Q: What does AM05 give for orthorhombic cobalt aluminum germanide Co₃Al₂Ge₂ (Immm)?
A: The mean density of states in a window of roughly ±0.2 eV centred on EF is 0.481 states/eV per atom.

Q: What does PBEsol give for InAl2PSb2 (Cm)?
A: The calculated band gap is 0.00 eV.

Task: estimate the PBEsol on HSE06 bands+SOC result for GaAl3N4 (Cm).
Answer: orientation-averaged electron mobility at room temperature 904.1 cm²/Vs, mean μe in the strained plane at room temperature 871.8 cm²/Vs, 300 K electron mobility, perpendicular to the plane of strain 968.9 cm²/Vs, hole mobility μh at room temperature (averaged over directions) 62.08 cm²/Vs, mean μp within the strained plane at room temperature 65.28 cm²/Vs and 300 K hole mobility in the direction normal to the strained plane 55.68 cm²/Vs
Experimentally, Al0.75Ga0.25N (alloy, P63mc) has an electron mobility of 24 cm²/(V s) (film, 7.3e+18 carriers per cm³, n-type, Si-doped).

Q: What does LDA give for tetragonal SrPd₂SiSb (I4mm)?
A: The E_form is -0.80 eV/atom.

Q: What does PBEsol give for tetragonal Y₂Ti₂GeSi (P4mm)?
A: The mean density of states in a window of roughly ±0.2 eV centred on EF is 1.075 states/eV per atom, the Voigt–Reuss–Hill shear modulus is 50.69 GPa, the Young's modulus E in the Hill approximation is 129.1 GPa, the single-crystal elastic constant C11 is 144.1 GPa, the single-crystal elastic constant C12 is 85.70 GPa and the single-crystal elastic constant C13 is 58.30 GPa.

Task: estimate the r²SCAN+D3(BJ) result for trigonal titanium vanadium iodide TiVI₆ (P3̄1m) (remark: not the ground state).
Answer: volume per atom 36.0 Å³/atom

Q: What does PBEsol give for BaS2 (Immm) (+3.6% biaxial strain in the (010) plane)?
A: The calculated band gap is 0.78 eV.
In the lab, BaS2 (C2/c) shows an optical gap of 2.7 eV (give or take 0.1, taken as an indirect gap, at room temperature, from a Tauc plot of transmittance, on a polycrystalline film).

Q: What does GFN1-xTB (tight binding) give for trigonal In₂AlP₂As (P3m1)?
A: The volume per atom is 24.5 Å³/atom.

Q: What does PET-OMAD-S (machine-learned potential) give for MgMoN2 (P63/mmc) (+2% uniaxial strain along [0001])?
A: The strain energy is 5.565 meV per atom and the σ_uniaxial (tensile > 0) is 9.270 GPa.

Q: What does MACE-MPA-0 (machine-learned potential) give for hexagonal titanium hafnium aluminum carbide TiHf₄AlC₂ (P6̄m2) (remark: without LO-TO splitting)?
A: The maximum zone-center phonon frequency (no LO-TO splitting) is 462 cm^-1.

Q: What does PBEsol give for Li2InGaSeTe3 (P1) (at 6 GPa)?
A: The calculated band gap is 0.21 eV.

Task: estimate the r²SCAN+D3(BJ) result for tetragonal K₄H₃F (I4/mmm) (at 3 GPa) (remark: without LO-TO splitting).
Answer: maximum zone-center phonon frequency (no LO-TO splitting) 767 cm^-1

Task: estimate the r2SCAN result for rhombohedral Sn₅S₂Se₂Te (R3m) (-2.4% biaxial strain in the (10-10) plane) (remark: doubtful: the cell's symmetry or starting geometry may have kept it from a lower structure).
Answer: unit-cell edge length a 4.244 Å, mass density 5.862 g/cm3, average nearest-neighbor distance ⟨dNN⟩ 2.948 Å, shortest Sn–neighbor distance in the first coordination shell 2.896 Å, longest Sn–neighbour distance in the first coordination sphere 3.141 Å and strain perpendicular to the (101̄0) plane 1.236 %

Task: estimate the PBEsol result for monoclinic Zn₃Al₃Sb₂AsSe₃ (Cm).
Answer: hole effective mass (harmonic mean over directions) 0.198 m_e, Voigt–Reuss–Hill shear modulus 29.83 GPa, Young's modulus E in the Hill approximation 76.57 GPa, maximum zone-centre vibrational frequency of the computational cell 360.0 cm^-1, ΔE_mix vs. R3m ZnAlAsSe and R3m ZnAlSbSe 0.879 meV per atom and Hill-averaged Poisson ratio 0.284

Q: What does r2SCAN give for rock salt tantalum carbide (Fm3̄m) (remark: doubtful)?
A: The electron-phonon coupling constant λ is 0.984 and the electron mean free path at room temperature is 3.599 nm.
Experimentally, TaC (Fm-3m) has an electron–phonon coupling constant of 0.62.

Q: What does PBEsol give for rhombohedral lutetium scandium aluminum oxide LuSc₂AlO₆ (R3)?
A: The volume per atom is 11.2 Å³/atom.

Q: What does HSE06 give for orthorhombic Sr₂AgAuPd₂Si₄ (C222)?
A: The mean density of states in a window of roughly ±0.2 eV centred on EF is 0.309 states/eV per atom, the Voigt–Reuss–Hill shear modulus is 47.73 GPa, the Young's modulus E in the Hill approximation is 122.6 GPa, the Hill-averaged Poisson ratio is 0.284, the longitudinal wave velocity of the polycrystalline aggregate is 4.768 km s⁻¹ and the isotropic aggregate VS is 2.618 km s⁻¹.

Q: What does LDA give for monoclinic In₂AlGa₃As₄Sb₂ (Cm)?
A: The calculated band gap is 0.00 eV.

Q: What does PET-OMat-S (machine-learned potential) give for tetragonal AuIn₃As₂Te₂ (P4̄m2) (+2.25% shear strain between [110] and [001])?
A: The softest optical mode frequency at q = 0 (negative if unstable) is 23.70 cm^-1.

Q: What does PBEsol give for trigonal Be₃ZnS₃Se (P3m1)?
A: The bulk elastic modulus is 86 GPa.

Q: What does r2SCAN give for half-Heusler HfPtGe (F-43m) (+2.4% uniaxial strain along [001])?
A: The strain energy is 4.347 meV per atom and the σ_uniaxial (tensile > 0) is 3.002 GPa.

Task: estimate the MACE-MPA-0 (machine-learned potential) result for orthorhombic CoB (cobalt monoboride) (Pnma).
Answer: softest optical mode frequency at q = 0 (negative if unstable) 176.8 cm^-1

Q: What does PBEsol give for tetragonal intermetallic Ni₅Li (P4/mmm) (remark: without LO-TO splitting)?
A: The maximum zone-center phonon frequency (no LO-TO splitting) is 405 cm^-1.

Q: What does r2SCAN give for Rb2Fe3IrAs4 (C222) (remark: doubtful)?
A: The magnetic moment per atom is 0.29 μ_B/atom.

Task: estimate the PBEsol result for orthorhombic scandium ruthenium rhodium boride ScRu₂RhB₂ (Cmmm).
Answer: mean density of states in a window of roughly ±0.2 eV centred on EF 0.567 states/eV per atom, Voigt–Reuss–Hill shear modulus 117.5 GPa, Young's modulus E in the Hill approximation 304.2 GPa, free-carrier plasma energy averaged over all directions 4.255 eV, direction-averaged ρλ 11.74 10⁻¹⁶ Ω m² and Hill-averaged Poisson ratio 0.295

Q: What does B1WC give for hexagonal N (nitrogen) (P6₃/mmc)?
A: The calculated smallest direct gap is 9.034 eV.
In the lab, N2 (Pa-3) shows an optical gap of 8.5 eV (film, 6 K, VUV absorption).

Q: What does LDA give for monoclinic ScBrI₂ (C2/m)?
A: The Voigt–Reuss–Hill shear modulus is 13.61 GPa, the Young's modulus E in the Hill approximation is 33.85 GPa and the Hill-averaged Poisson ratio is 0.244.

Q: What does r2SCAN give for trigonal lanthanum titanium tantalum oxide LaTiTaO₆ (P3̄1c)?
A: The calculated band gap is 3.99 eV.

Q: What does r2SCAN give for B2 CoGa (Pm-3m)?
A: The mean density of states in a window of roughly ±0.2 eV centred on EF is 0.628 states/eV per atom and the average band velocity magnitude at EF is 2.626 10⁵ m/s.

Task: estimate the vdW-DF3-opt1 result for monoclinic BaSrCa₂Au₄Zn₄ (C2/m) (remark: doubtful: it includes the strain energy of another functional's geometry).
Answer: E_form -0.61 eV/atom

Q: What does BEEF-vdW give for Al4NP2As (P-4m2)?
A: The effective mass of electrons is 0.20 m_e.

Q: What does r²SCAN0 give for tetragonal Mg₄SSe₂Te (P4̄m2) (+1.6% uniaxial strain along [110], other dimensions held)?
A: The calculated band gap is 3.75 eV.